{"compound": "La3IrO7", "space_group": "Cmcm, orthorhombic", "system": "Ru substituting for Ir, substitution level 1/4", "method": "r2SCAN", "unit-cell parameter a [angstrom]": 11.25, "length of lattice vector b [angstrom]": 7.446, "unit-cell edge length c [angstrom]": 7.620, "mean dopant–neighbour distance over the 6 closest atoms [angstrom]": 1.976, "volume change per atom [%]": -0.064}
{"compound": "GaAlPSb", "space_group": "Cm, monoclinic", "method": "MACE-MPA-0 (machine-learned potential)", "ΔHf [eV per atom]": -0.3}
{"compound": "Nb5Sn", "space_group": "Cmmm, orthorhombic", "method": "HSE06", "calculated electronic band gap [eV]": 0.0}
{"compound": "Pb2CdSn2S5", "space_group": "R-3m, rhombohedral", "system": "(11-20)-oriented surface, d_slab = 4.1 Å", "method": "r2SCAN", "E_vac − E_CBM [eV]": 3.1}
{"compound": "V2WSi6", "space_group": "C222", "method": "r2SCAN", "calculated electronic band gap [eV]": 0.0}
{"compound": "SrCu2Al3", "space_group": "Cmcm", "method": "PBEsol", "N(E) within ~0.4 eV of EF [states/eV per atom]": 0.244}
{"compound": "Fe2Co", "space_group": "Fmmm, orthorhombic", "method": "r2SCAN", "N(E) within ~0.2 eV of EF [states/eV per atom]": 0.428, "Fermi velocity averaged over the Fermi surface [10⁵ m/s]": 5.330, "electron spin polarization in an energy window around EF [%]": -41.12, "largest local spin magnetic moment μ_spin [Bohr magnetons]": 2.681}
{"compound": "trirutile Ta2VO6", "method": "PBEsol+DMFT", "remark": "not the ground state", "largest persistent d-electron local moment in the paramagnet [Bohr magnetons]": 2.895, "instantaneous d-shell moment (maximum over sites) [Bohr magnetons]": 2.996}
{"compound": "Ir3Ni5Si8", "space_group": "Cm", "system": "Pt substituting for Ir (6-fold site), 1 in 6", "method": "r2SCAN+SOC", "N(E) within ~0.4 eV of EF [states/eV per atom]": 0.230}
{"compound": "Ti2Pt2In", "space_group": "P4/mbm, tetragonal", "method": "r2SCAN", "calculated electronic band gap [eV]": 0.0}
{"compound": "MgZnSe2", "space_group": "Cm", "system": "neutral Se vacancy (next to 4 Zn), under +0.8% of biaxial strain in the (10-10) plane ({211} on the underlying cubic axes), 32-atom cell, from the pure elements", "method": "HSE06", "remark": "doubtful: it includes the strain energy of another functional's geometry", "defect formation enthalpy ΔHf [eV]": 3.8}
{"compound": "Zn2Si2PAs3", "space_group": "C2, monoclinic", "system": "S substituting for P, substitution level 1/4", "method": "HSE06", "substitutional energy [eV]": 1.0}
{"compound": "In3AlP4", "space_group": "I-42m, tetragonal", "system": "Ga substituting for In (site 1 of 2), substitution level 1/12", "method": "HSE06", "calculated widest band gap in the vicinity of the Fermi level [eV]": 2.082, "calculated occupied-unoccupied gap [eV]": 2.082, "lab value": "In3AlP4 (alloy, P63mc): band gap = 2.05 eV (nanostructure, 300 K, cathodoluminescence)"}
{"compound": "Y2Cu3Ga2", "space_group": "C2/m, monoclinic", "method": "PBEsol", "bulk elastic modulus [GPa]": 95}
{"compound": "Ta4VPd", "space_group": "Amm2", "method": "PBEsol", "volume per atom [Å3/atom]": 16}
{"compound": "FeTa2O6", "space_group": "C2/m", "method": "MS0", "remark": "doubtful: it includes the strain energy of another functional's geometry", "ΔHf [eV per atom]": -2.6}
{"compound": "Ti3Ta2Ge3", "space_group": "P63/mcm, hexagonal", "system": "neutral Ge-site vacancy, relative to the pure elements, supercell of 32 atoms", "method": "rev-vdW-DF2", "remark": "doubtful: it includes the strain energy of another functional's geometry", "defect formation enthalpy ΔHf [eV]": 3.5}
{"compound": "SnSi7Ge8", "space_group": "Amm2, orthorhombic", "system": "neutral Sn-on-Si antisite (site 2 of 4), cell size N_atoms = 32", "method": "GW (G₀W₀@r2SCAN)", "calculated widest band gap in the vicinity of the Fermi level [eV]": 0.760, "calculated occupied-unoccupied gap [eV]": 0.760}
{"compound": "Hf2FePdCu2Al2", "space_group": "Pmm2, orthorhombic", "system": "neutral Al-site vacancy, cell size N_atoms = 32", "method": "r2SCAN", "N(E) within ~0.4 eV of EF [states/eV per atom]": 0.471, "total magnetization of the cell [Bohr magnetons]": 0.000, "largest local spin magnetic moment μ_spin [Bohr magnetons]": 1.960}
{"compound": "MnNi5AlGa", "space_group": "Fmm2", "method": "r2SCAN", "N(E) within ~0.4 eV of EF [states/eV per atom]": 0.658, "electron spin polarization in an energy window around EF [%]": -25.58, "largest local spin magnetic moment μ_spin [Bohr magnetons]": 3.707}
{"compound": "CrRu2Pt3", "space_group": "Amm2", "method": "revTPSS", "calculated electronic band gap [eV]": 0.0}
{"compound": "Ag4C4N4Te3S", "space_group": "Pm, monoclinic", "method": "M06-SX", "remark": "doubtful: it includes the strain energy of another functional's geometry", "mixing energy relative to AgCNS and AgCNTe in the Pnnm structure [meV per atom]": 8.403}
{"compound": "InZnBr3", "space_group": "P1, triclinic", "system": "Hg substituting for Zn (site 1 of 2), substitution level 1/6", "method": "TPSSh", "calculated widest band gap in the vicinity of the Fermi level [eV]": 2.451, "calculated occupied-unoccupied gap [eV]": 2.451}
{"compound": "In5Ga2As7", "space_group": "R3m, rhombohedral", "system": "Ge substituting for Ga (site 1 of 2), 16.7% Ge substitution", "method": "HSE06", "calculated occupied-unoccupied gap [eV]": 0.000}